Q: What does r2SCAN give for ClEuO3Se in Pnma?
A: The E_above_hull is 0.0 meV per atom, the cohesion energy is 4.34 eV per atom and the ρ is 4.49 g/cc.

Q: What does r2SCAN and r2SCAN+rVV10 give for FPS3 in Pc?
A: The high-frequency dielectric constant ε∞ is 3.93, the ionic dielectric constant ε_ion is 0.80, the refraction index is 1.98, the double refraction is 0.182, the sub-bandgap reflectance is 0.108 and the electronic polarizability volume is 13.2 Å³ per formula unit.

Q: What does r2SCAN and HSE06 give for GdO9Ta3 in P2_1/m (remark: has imaginary modes)?
A: The high-frequency dielectric constant ε∞ is 4.55, the refraction index is 2.13, the double refraction is 0.102, the sub-bandgap reflectance is 0.131, the electronic polarizability volume is 21.1 Å³ per formula unit and the highest polar LO phonon frequency is 954 cm^-1.

Q: What does r2SCAN give for beta-Ge2Mo (300 K) (remark: metallic, and in good metals electrons carry most of the heat; the lattice part leaves out scattering by electrons, so may be too high)?
A: The Wiedemann–Franz estimate of κe at T = 300 K is 27 W/mK, the lattice heat conductivity is 21 W/mK, the lattice contribution to thermal conductivity in the isotopically pure limit is 32 W/mK, the lattice thermal conductivity at a grain size of 100 nm is 15 W/mK, the thermal diffusivity due to phonons is 8.2 mm²/s, the CV per unit volume is 2.57 MJ/(m³ K) and the heat-capacity-weighted relative anharmonic linewidth (% of phonon frequency) is 0.36.

Q: What does r2SCAN + spin-orbit coupling give for ordered ZnSnSb0.5As1.5 in C2 (remark: The undoped crystal's own electrons and holes change the coefficient by 10 μV/K or more up to 10¹⁸ per cm³ at 300 K, up to 10¹⁹ at 600 K and up to 10¹⁹ at 900 K, and the second set's often at heavier doping and lower temperature too. Those values, of which some even have their sign reversed, hang on the gap, and on giving electrons and holes the same relaxation time. r2SCAN usually makes a gap too narrow. HSE06 gives these bands a gap of 0.46 eV)?
A: The undoped Seebeck coefficient along the third-best conducting direction at 300 K is -176 μV K⁻¹, the undoped Seebeck coefficient along the third-best conducting direction at 600 K is -125 μV K⁻¹ and the undoped Seebeck coefficient along the third-best conducting direction at 900 K is -123 μV K⁻¹.

Q: What does HSE06 + spin-orbit coupling give for holes in Ba3Ta2O8 in R-3m?
A: The 600 K Seebeck coefficient when doped to 1e+18 carriers per cubic centimeter is 834 μV K⁻¹, the 600 K Seebeck coefficient when doped to 1e+19 carriers per cubic centimeter is 636 μV K⁻¹, the 600 K Seebeck coefficient when doped to 1e+20 carriers per cubic centimeter is 438 μV K⁻¹ and the 600 K Seebeck coefficient when doped to 1e+21 carriers per cubic centimeter is 239 μV K⁻¹.

Q: What does r2SCAN give for Ti3O in P312?
A: The axial strain εa (%) at a volume strain of 1% is 0.35 and the percentage lattice strain Δc/c at 1% volume dilatation is 0.30.

Task: estimate the r2SCAN result for orthorhombic BeSiN2 in Pna21.
Answer: specific heat (300 K) 0.785 J/g·K

Task: estimate the r2SCAN result for O2Sr in Pnma.
Answer: high-frequency dielectric constant ε∞ 2.97, ionic dielectric constant ε_ion 5.68, refraction index 1.72, double refraction 0.132, sub-bandgap reflectance 0.071 and electronic polarizability volume 4.32 Å³ per formula unit

Task: estimate the r2SCAN result for NaO4Re in I4_1/a.
Answer: highest polar LO phonon frequency 968 cm^-1

Task: estimate the PBEsol+U result for Ba2SrIrO6 in Fm-3m.
Answer: frequency of the strongest IR mode 582 cm^-1, absolute infrared intensity of the most intense band 1930 km/mol, combined IR intensity of all vibrational modes 9474 km/mol and highest polar LO phonon frequency 682 cm^-1

Q: What does r2SCAN give for Ge3O12Sb4 in I-43d?
A: The highest longitudinal piezoelectric constant e is 0.09 C m⁻², the effective d33 along the optimum direction is 1.1 pC/N, the max. piezo charge constant d (shear mode) is 1.9 pC/N, the magnitude of the piezoelectric charge constant under hydrostatic pressure is 0.0 pC/N, the max. longitudinal piezo voltage constant g is 11.7 mV m/N and the maximum thickness-mode electromechanical coupling coefficient k_t² is 0.1 %.

Task: estimate the r2SCAN result for γ-Si3N4 in Fd-3m.
Answer: electron polaron coupling constant α 0.794, electron polaron binding energy Ep 101 meV, electron polaron effective mass 0.46 m_e, hole polaron coupling constant (Froehlich alpha) 1.59, hole polaron binding energy 205 meV and polaronic hole mass 1.3 m_e

Task: estimate the r2SCAN+rVV10 result for Sb2Sr3 in P-3m1.
Answer: shortest Sr–Sb distance 3.29 Å

Task: estimate the r2SCAN result for pyrochlore Nd2O7Zr2.
Answer: electron polaron coupling constant α 2.52, electron polaron binding energy Ep 181 meV, electron polaron effective mass 1.4 m_e and mean longitudinal optical phonon energy 69 meV

Q: What does r2SCAN give for O6SiSrTe in P312 (300 K)?
A: The lattice thermal conductivity along the a axis within a single 100 nm grain is 8.5 W/mK, the lattice contribution to the thermal conductivity along b within one grain of size 100 nm is 8.5 W/mK and the lattice thermal conductivity along the c axis within a single 100 nm grain is 4.0 W/mK.

Q: What does r2SCAN give for Ca4MgN6Si2 in Fddd?
A: The ε(0) is 24.9.

Task: estimate the r2SCAN result for ε-NNi3 (300 K).
Answer: force from third-order IFCs as % of that from second-order IFCs at classical thermal displacements 23, four-phonon percentage of the total scattering rate of heat-carrying phonons 13 and percentage contribution of tunneling to thermal conductivity 3

Q: What does r2SCAN give for Ir3Nb in Pm-3m?
A: The scattering efficiency of the strongest Raman line is 0 ×10⁻⁹ per cm per sr and the spectrally integrated Raman efficiency (all bands) is 0 ×10⁻⁹ per cm per sr.

Measurements on NaYbS2 (R-3m) find a volume of 22.07 Å³/atom (diffraction).
Q: What does r2SCAN give for NaYbS2 in R-3m?
A: The average volume per atom is 22.0 A^3/atom.

Q: What does r2SCAN give for Sr2Fe2OSe2F2 in I4/mmm (at 300 K)?
A: The force from third-order IFCs as % of that from second-order IFCs at classical thermal displacements is 21, the four-phonon percentage of the total scattering rate of heat-carrying phonons is 16 and the percentage contribution of tunneling to thermal conductivity is 5.

Q: What does r2SCAN give for half-Heusler BiLaPd?
A: The NLO coefficient d_powder is 458 pm/V, the largest nonlinear optical coefficient d with fundamental and second harmonic polarised in the same direction is 626 pm/V, the refraction index is 4.349 and the Miller's delta is 0.080 pm/V.

Q: What does r2SCAN give for AsO3Sr in P1?
A: The ε(0) is 8.4.

Q: What does r2SCAN+U give for Ag2F7NiSc in Imm2 (remark: without LO-TO splitting)?
A: The top zone-centre optical mode is 561 cm^-1.